Simulation summary

Ag3F8 [Cmce, orthorhombic] by DFT-r2SCAN → mean atomic volume 13 Å³/atom [measured: Ag3F8 (P21/c): volume = 13.71 Å³/atom (diffraction)]
AuCaIn7Sr [P4mm, tetragonal] by DFT-r2SCAN → formation enthalpy -0.4 eV per atom
GeLi4O4 [Cmcm, orthorhombic] by DFT-r2SCAN → calculated smallest valence-to-conduction band separation at the same k-point 5.04 eV
Be2LaSi2 [I4/mmm, tetragonal] by DFT-r2SCAN → rigidity modulus 53.7 GPa, Young's modulus of elasticity 135 GPa
B2Fe2Ga [Cmmm, orthorhombic] by DFT-r2SCAN → mean atomic volume 9 Å³/atom
Mg2N5TaW [Cm, monoclinic] by DFT-r2SCAN → formation enthalpy -0.9 eV per atom
URhSn [P-62m] by DFT-r2SCAN (remark: the magnetic order is undecided) → magnetization M 0.0 Bohr magnetons per atom
PdICl [Pc] by r2SCAN+rVV10 → mean atomic volume 27 Å³/atom
B2BaHfO6 [P21/m, monoclinic] by DFT-PBE → mean atomic volume 12 Å³/atom [measured: B2BaHfO6 (R3c): volume = 13.00 Å³/atom (295 K, diffraction)]
Al5CeNi2 [Immm, orthorhombic] by DFT-r2SCAN → density 4.89 g/cc, E_coh 4.52 eV per atom, DOS at EF 0.50 per eV per atom
YOF [P21/c], no spin by r2SCANh → mean atomic volume 14 Å³/atom [measured: YOF (R-3m): volume = 13.10 Å³/atom (diffraction)]
B2Cl3Se3 [P6/m, hexagonal] by DFT-HSE06 → calculated smallest valence-to-conduction band separation at the same k-point 2.46 eV
NaLi2Zn3P3 [R3m] by DFT-r2SCAN → calculated smallest valence-to-conduction band separation at the same k-point 1.41 eV
Ca4O5U [R-3m, rhombohedral] by r2SCAN+U (remark: the magnetic order is undecided) → largest atom-resolved magnetic moment 2.53 Bohr magnetons, magnetisation μ0M 0.29 T, magnitude of the spin polarisation P at the Fermi energy 29 %, magnetic energy difference ΔE = E_other − EFM (lowest-energy other order) 0.0 meV per magnetic atom
CrI3K [Pnma, orthorhombic] by DFT-PBE → mean atomic volume 37 Å³/atom
xenotime-type AsDyO4 by DFT-PBE → formation enthalpy -2.4 eV per atom
K4PdSn4 [C2/c, monoclinic] by DFT-PBE → magnetization M 0.0 Bohr magnetons per atom
MgNiSi2 [Cmcm, orthorhombic] by DFT-PBE → formation enthalpy -0.3 eV per atom
Cl6NiTc [Fm-3m, cubic] by r2SCAN+rVV10 → calculated smallest valence-to-conduction band separation at the same k-point 0.74 eV
Sm3Ir2Si2 [Cmcm] by the Hubbard-I limit (on PBEsol, with multiplets scaled to measurement) → 4f electron-addition energy relative to the Fermi level 1.32 eV, Hubbard-I lanthanide valency 3
BiFO [F-43m, cubic] by DFT-HSE06 → mean atomic volume 23 Å³/atom [measured: BiFO (P4/nmm): volume = 14.66 Å³/atom (diffraction)]
gamma-AgI by HSEsol → mean atomic volume 34 Å³/atom [measured: volume = 34.31 Å³/atom (diffraction)]
AgF6KZn [R-3m, rhombohedral] by DFT-r2SCAN → density 4.03 g/cc, energy relative to the most stable decomposition products 79 meV atom⁻¹, E_coh 3.23 eV per atom
Mn3SbTe2 [P63/mmc, hexagonal] by DFT-r2SCAN → magnetization M 0.7 Bohr magnetons per atom